Computed values

With DFT-PBE, we obtain for the (10-10) surface of RuNi in R-3m (3.8 Å film) a mean density of states in a window of roughly ±0.2 eV centred on E_F of 2.139 states/eV per atom.

Calculations on a two-dimensional (2D) nanosheet of ordered GeS0.5Se0.5 in #26 (3 layers thick) with rev-vdW-DF2 yield a cleaving energy of 0.51 J/m².

With MACE-MPA-0 (machine-learned potential), we obtain for Ca2TiSnO6 in #123 a bulk modulus K of 169 GPa.

Calculations on the (010) surface plane of HfTa2NbO8 in #44 (7.0 Å thick film) with PET-MAD-S 1.6 (machine-learned potential) yield a surface energy γ of 0.98 J/m².

With DFT-PBE, we obtain for the (100) surface plane of Ga2AlNAs2 in #119 (7.5 Å thick film) an E_vac − E_F of 4.70 eV.

With PET-MAD-S 1.6+D3(BJ) (machine-learned potential), we obtain for the (10-10) surface of Mg6SeTe5 in P-3m1 (3.6 Å film) a surface energy γ of 0.58 J/m².

With PBE+D3(BJ), we obtain for a neutral molybdenum-site vacancy (site 1 of 2) in ordered W0.5Mo0.5S1.25Se0.75 in #156 (calculated in a cell of 36 atoms) (remark: doubtful: the moment doesn't fit the electron count, so bands are partly filled on this k-mesh) a net magnetic moment of the simulation cell (spin only) of 1.334 μ_B and a largest atomic spin magnetic moment of 0.119 μ_B.

When Pd (Fm-3m) is measured, the vacancy formation energy is 1.85 eV (by positron annihilation). Calculations on a neutral single vacancy in Pd (27-atom cell, chemical potentials of the pure elements) with MACE-MPA-0 (machine-learned potential) yield a defect formation energy of 1.23 eV.

With RPBE+D3, we obtain for a two-dimensional (2D) nanosheet of ordered As2Te1.5Se1.5 (remark: doubtful) an E_vac − E_VBM of 4.52 eV.

Calculations on a neutral selenium-on-tellurium antisite defect in a sheet of Sb2Se2Te (35-atom cell, chemical potentials of the pure elements) with DFT-PBE (remark: doubtful: it includes the strain energy of another functional's geometry) yield a defect formation energy of -0.28 eV.

With DFT-PBEsol, we obtain for the (100) surface of NiPt in C2/m (17.4 Å film) an E_vac − E_F of 5.37 eV.

Calculations on a two-dimensional (2D) nanosheet of 4H-CdI2 (2 layers thick) with HSE06@PBE yield an electron affinity (EA) of 3.67 eV.